First-principles data

Zn2CdSe3 (P3m1, no. 156), P3m1 configuration, 17% heteroatomic pairs by GGA-PBEsol (remark: doubtful: it includes the strain energy of another functional's geometry) => formation energy -0.55 eV per atom
cubic TiSrO3, -1% [001] uniaxial strain by r²SCAN => electron effective mass 0.60 electron masses; vs experiment: TiSrO3 (Pm-3m): electron mass 1.8 mₑ (roughly, a density-of-states mass, at light doping, below 9 K, from the electronic specific heat, on Nb-doped single crystals)
rutile HfO2 (P4_2/mnm, no. 136), -0.8% equibiaxial strain in (001) by GGA-PBEsol => lattice constant a 4.772 Å, lattice constant c 3.215 Å, density 9.546 g/cm³, mean distance to the nearest neighbour 2.062 Å, shortest distance from O to its first shell of neighbours 2.062 Å, longest distance from O to its first shell of neighbours 2.076 Å; vs experiment: unstrained HfO2 (phase not stated): density 10.2 g/cm³
Cr2MgO4 (I4_1/amd, no. 141) by LDA+U => largest spin moment on one atom 2.868 μB; vs experiment: ordered moment 1.94 μB (for Cr, neutron diffraction)
SnTiPb2O6 (P4/mmm, no. 123) by r²SCAN => theoretical smallest direct gap 2.201 eV
Cd2AsI (R-3m, no. 166) by rev-vdW-DF2 => density of states within about 0.2 eV of the Fermi level 0.244 states/eV per atom, mean Fermi velocity 5.797 10⁵ m/s
ordered Si0.5Ge0.5 (Pmma, no. 51), -2.4% [001] uniaxial strain, lateral dimensions fixed by GGA-PBE (remark: without LO-TO splitting) => highest zone-center phonon 480 cm⁻¹; vs experiment: Si0.5Ge0.5 (diamond-type random alloy, Fd-3m): highest zone-centre phonon 490 cm⁻¹ (film, 300 K, Raman scattering)
AlIn2B3N6 (P3m1, no. 156) by r²SCAN+D3(BJ) => density of states within about 0.4 eV of the Fermi level 0.335 states/eV per atom